Calculated properties

spinel Sn3N4 in Fd-3m, at 6 GPa | DFT (r2SCAN) | volume per atom: 13 A^3/atom
AlInBN3 in P3m1, no. 156 | DFT (PBEsol) | volume per atom: 10 A^3/atom
AlNb in Cmme, no. 67 | PET-OMat-S (machine-learned potential) | volume per atom: 17 A^3/atom
HfSiGe2 in P-4m2, no. 115 | DFT (PBEsol) | average DOS within approximately ±0.2 eV of the Fermi level: 0.539 states/eV per atom | ⟨vF⟩: 3.137 10⁵ m/s
CuNiRh in I4mm, no. 107 | DFT (LDA) (remark: doubtful) | ΔHf: 0.1 eV per atom
Sc2YN3 in P-3m1, no. 164, +2% biaxial strain in the (10-10) plane, other dimensions held | DFT (LDA) | average DOS within approximately ±0.2 eV of the Fermi level: 0.028 states/eV per atom
SnInLi2 in Fm-3m, no. 225, at 4 GPa | DFT (PBEsol) | lowest zone-center optical phonon frequency (negative if imaginary): 97.83 1/cm
CsAuTe in Pmma, -3.6% biaxial strain in the (001) plane | DFT (PBEsol) | volume per atom: 37 A^3/atom; vs lab value: unstrained CsAuTe (Pmma): volume = 39.55 Å³/atom (diffraction)
B2 AuMg, -1.5% biaxial strain in the (111) plane | PET-OMat-S (machine-learned potential) (remark: without LO-TO splitting) | top zone-centre optical mode: 206 1/cm
ordered GaSe0.5S0.5 in P-6m2, no. 187, +1% uniaxial strain along [1-100] | PBE+D3(BJ) | volume per atom: 23 A^3/atom
Ga2InAs2P in P3m1, no. 156 | WC | ΔHf: -0.3 eV per atom
Zn3HgSe2Te2 in Pmm2, no. 25 | HSE06@PBE | calculated Eg (direct): 1.090 eV
Nb2TaNa3O9 in P-3m1, no. 164, +1% biaxial strain in the (0001) plane | HSE06@PBE | calculated Eg (direct): 3.808 eV
AlCuRh in P3m1, no. 156, at 9 GPa | rev-vdW-DF2 | average DOS within approximately ±0.2 eV of the Fermi level: 0.439 states/eV per atom | ⟨vF⟩: 5.693 10⁵ m/s
Li4Au2GaPb in R3m, -2% biaxial strain in the (10-10) plane | DFT (PBE) | volume per atom: 17 A^3/atom
Sc2SiO5 in Cmc2_1, no. 36 | MACE-MPA-0 (machine-learned potential) (remark: without LO-TO splitting) | top zone-centre optical mode: 793 1/cm
Na2TaNbO6 in C2 | DFT (PBE) | calculated band gap: 3.8 eV
δ-WN in P-6m2, no. 187 | DFT (r2SCAN) | bulk modulus K: 401 GPa; vs lab value: bulk modulus = 342 GPa (powder, hydrostatic volume compression)
Sc2O3 in R-3c, no. 167 | DFT (PBEsol) | volume per atom: 12 A^3/atom; vs lab value: Sc2O3 (Ia-3): volume = 11.96 Å³/atom (diffraction)
GeScSbTe4, sheet | DFT (PBE) | average in-plane Young's modulus of the sheet: 68.95 N/m
ZnScInO4 in R3m, no. 160 | MACE-MPA-0 (machine-learned potential) | volume per atom: 13 A^3/atom
Hf3TiC3N in R3m, no. 160 | SevenNet-0 (machine-learned potential) | volume per atom: 12 A^3/atom
Au in Fm-3m | r2SCAN+D3(BJ) | average DOS within approximately ±0.2 eV of the Fermi level: 0.267 states/eV per atom | ⟨vF⟩: 14.31 10⁵ m/s
Sb2Se2Te, nanosheet | hybrid DFT (HSE06) | calculated band gap: 1.1 eV